According to DFT-r2SCAN, TaPt (No. 51) has a volume of 16.2 Å³ per atom.
According to DFT-PBEsol, Co₆CuAu (No. 10) has a volume of 11.5 Å³ per atom.
At the PET-MAD-S 1.6 (machine-learned potential) level, Pb₃WO₆ (No. 225) (at 3 GPa) shows a volume of 15.4 Å³ per atom.
At the DFT-PBEsol level, Pd₃InSn₂ (No. 187) shows a volume of 20.0 Å³ per atom.
According to PET-OMat-S (machine-learned potential), Co₅In₂Ni (No. 160) (+2% biaxial strain in the (10-10) plane) has a volume of 14.0 Å³ per atom.
At the DFT-PBEsol level, Ru₅NiSi₆ (No. 12) shows a volume of 12.2 Å³ per atom.
At the DFT-PBE level, HfNi₄P₂ (No. 136) shows a volume of 12.2 Å³ per atom.
According to DFT-PBEsol, Sr₂HfSnS₆ (No. 99) has a volume of 25.8 Å³ per atom.
At the PBEsol+D3(BJ) level, In₄Bi (No. 164) shows a volume of 25.3 Å³ per atom.
At the DFT-r2SCAN level, IrNi3Cu4 (Cmm2) shows a volume of 11.6 Å³ per atom.
At the DFT-PBEsol level, Ba₂PbZr₃O₉ (No. 5) (+2.4% biaxial strain in the (100) plane) shows a volume of 15.0 Å³ per atom.
According to GAM, AgBC₄N₄ (No. 215) (+1.6% biaxial strain in the (001) plane) has a volume of 20.0 Å³ per atom.
At the PET-OMat-S (machine-learned potential) level, SrCu₂O₃ (No. 59) (-2% uniaxial strain along [001]) shows a volume of 13.4 Å³ per atom.
At the DFT-PBEsol level, Ga₅BP₄Sb₂ (No. 156) shows a volume of 21.1 Å³ per atom.
According to SG4, LaSc₂Si₄ (No. 71) (-0.5% biaxial strain in the (001) plane) has a volume of 18.9 Å³ per atom.
According to rVV10, VPd₃ (No. 194) (+1.5% biaxial strain in the (0001) plane) has a volume of 15.3 Å³ per atom. Measurements on unstrained VPd3 (I4/mmm) find a volume of 14.34 Å³/atom (diffraction).
According to MACE-MPA-0 (machine-learned potential), Sr₂Ag₂PtO₂Se₂ (No. 139) (remark: doubtful: it relaxed to a cell whose proportions differ from the given one's by over 8%) has a volume of 19.0 Å³ per atom.
At the DFT-r2SCAN level, α-Zn₃P₂ (No. 137) (-1% biaxial strain in the (001) plane) shows a volume of 18.1 Å³ per atom. Experiment gives unstrained Zn3P2 (P42/nmc) a volume of 18.59 Å³/atom (diffraction).
At the PET-OMat-S (machine-learned potential) level, A15 Nb₃Si (+2.4% biaxial strain in the (111) plane) shows a volume of 17.3 Å³ per atom. In the lab, unstrained Nb3Si (Pm-3m) shows a volume of 18.79 Å³/atom (diffraction).
According to rev-vdW-DF2, CdI2-type ZrTe₂ has a volume of 29.7 Å³ per atom.
According to DFT-PBEsol, Ag₅PdAl₉ (No. 146) (+1.2% biaxial strain in the (10-10) plane) has a volume of 17.3 Å³ per atom.
At the r²SCAN+D3(BJ) level, TaMoN2 (P-6m2) shows a volume of 10.3 Å³ per atom.
According to PET-OMat-S (machine-learned potential), Mg₂C₃ (No. 58) (at 3 GPa) has a volume of 12.4 Å³ per atom.
According to PET-OMat-S+D3(BJ) (machine-learned potential), C₄H₄Cl₂HgN₂O (No. 14) (at 4.5 GPa) has a volume of 11.2 Å³ per atom. When C4H4Cl2HgN2O (P21/c) at ambient pressure is measured, the volume is 13.60 Å³/atom (295 K, diffraction).